compound	symmetry	system	method	result	measured
rocksalt BaS	-	uniaxial [110] strain of +2%, laterally clamped	GW (G0W0@LDA)	calculated smallest direct gap 3.641 eV	unstrained BaS (NaCl type, Fm-3m): smallest direct gap = 3.94 eV (single crystal, 2 K, direct gap at X point)
zinc-blende GaN	F-43m	+1.5% uniaxial strain along [001]	MACE-MPA-0 (machine-learned potential)	volume 11.7 Å³/atom	unstrained GaN (P63mc): volume = 11.52 Å³/atom (diffraction)
orthorhombic NaTaO3	Pnma	at 4 GPa	DFT-PBEsol	static dielectric constant 96.8	NaTaO3 (Pnma) at ambient pressure: static permittivity = 113.8 (polycrystal, microwave measurement at 3.52 GHz)
TiSiO₄	Cmmm, #65	+2% biaxial strain parallel to (001), zero out-of-plane strain	DFT-PBEsol	energy relative to the unstrained cell 10.90 meV/atom; mean in-plane stress, positive in tension 9.539 GPa	-